Crystal	Space group	Case	measured	Method	Volume [Å³/atom]
Be5Na2As4	Imm2	-	-	DFT (PBE)	17
orthorhombic lanthanum ferrite	-	-	volume = 12.10 Å³/atom (50 K, diffraction)	DFT (PBE)	12
CsBaNb2S6	Cm	-	-	DFT (PBEsol)	24
AlCsSeI2	Immm	-	-	DFT (PBE)	47
OsFe2As6	Pnnm	-	-	DFT (r2SCAN)	16
Ti4FeSi3	I4/mcm	-	-	DFT (r2SCAN)	14
LiNbVF6	P42nm	-	-	r2SCAN+U	12
CaNi3	R-3m	-	-	DFT (r2SCAN)	14
Co6Pa8Th	R-3	-	-	DFT (r2SCAN)	19
LuCrB4	Cmmm	no spin	-	DFT (PBE)	9
magnesium dichromate (MgCr2O7)	C2	-	-	r2SCAN+U	14
Fe2MnSr3O8	P4/mmm	-	-	DFT (r2SCAN)	12